DFT results

GGA-PBEsol run on HgCd2Mg2SeTe4 in Cm finished: atomic volume = 32.6 Å3/atom
MS-B86bl run on Zr3NiO in Cmcm finished: atomic volume = 16.1 Å3/atom
SevenNet-l3i5 (machine-learned potential) run on Ag2AsOF5 in Imm2 finished: atomic volume = 18.3 Å3/atom
r2SCAN+D3(BJ) run on Ti2TaS5Se in P3m1, at 1.5 GPa finished: atomic volume = 18.9 Å3/atom
r²SCAN run on cobalt zinc gallium germanide (Co6ZnGaGe4) in P6/mmm (remark: doubtful) finished: atomic volume = 13.6 Å3/atom
PET-OMat-S (machine-learned potential) run on Ag2B2Te3Se in C2 finished: atomic volume = 23.3 Å3/atom
PET-MAD-S 1.6 (machine-learned potential) run on Si in Ia-3, -0.5% biaxial strain in the (111) plane finished: atomic volume = 18.2 Å3/atom [experimental value: unstrained Si (Ia-3): volume = 18.26 Å³/atom (diffraction)]
MACE-MPA-0 (machine-learned potential) run on Ta-V-Mo-Ru compound TaVMoRu in P4mm finished: atomic volume = 15.3 Å3/atom
MACE-MPA-0 (machine-learned potential) run on barium gallium aluminum selenide (BaGaAlSe4) in P4/nbm, under biaxial strain of -1.5% in the (001) plane finished: atomic volume = 29.4 Å3/atom
AM05 run on BeO in P42/mnm, +4.5% biaxial strain in the (110) plane finished: atomic volume = 7.7 Å3/atom [experimental value: unstrained BeO (P42/mnm): volume = 6.97 Å³/atom (diffraction)]
r²SCAN run on B2 PdCu in Pm-3m finished: atomic volume = 13.2 Å3/atom [experimental value: volume = 13.34 Å³/atom (diffraction)]
PET-OMat-S (machine-learned potential) run on Ti2CuPb in P4/mmm finished: atomic volume = 17.4 Å3/atom
r²SCAN run on La-Ti-Pt-Ga compound LaTiPt2Ga in I-4m2 finished: atomic volume = 20.0 Å3/atom
GGA-PBEsol run on Cr2N in P63/mmc finished: atomic volume = 9.1 Å3/atom [experimental value: Cr2N (P-31m): volume = 9.97 Å³/atom (diffraction)]
GGA-PBEsol run on SnCdNa2S3Se in Cm finished: atomic volume = 27.3 Å3/atom
GGA-PBEsol run on Rh-Cu-Al compound Rh2CuAl in Fm-3m finished: atomic volume = 12.8 Å3/atom
PBEsol+SOC run on SnSi3 in P-4m2, at 2 GPa finished: atomic volume = 22.8 Å3/atom
LDA run on Cd2GeSiN4 in I-4 finished: atomic volume = 12.0 Å3/atom
GGA-PBEsol run on indium gallium aluminum nitride (InGaAl2N4) in C2/m, at a pressure of 5 GPa finished: atomic volume = 9.5 Å3/atom
GGA-PBEsol run on calcium magnesium cadmium oxide (Ca2MgCdO4) in Cmmm finished: atomic volume = 12.4 Å3/atom
PET-OMAD-S (machine-learned potential) run on InSiCN in P3m1 finished: atomic volume = 12.6 Å3/atom
LDA run on cadmium tin zinc selenide (Cd2Sn2ZnSe5) in R3m finished: atomic volume = 28.9 Å3/atom
PET-MAD-S 1.6 (machine-learned potential) run on Mg-Au-Zn-Ga compound MgAu2ZnGa in P3m1 finished: atomic volume = 18.3 Å3/atom
AM05 run on lithium cobalt germanide (LiCo2Ge) in Fm-3m finished: atomic volume = 10.5 Å3/atom [experimental value: volume = 11.41 Å³/atom (diffraction)]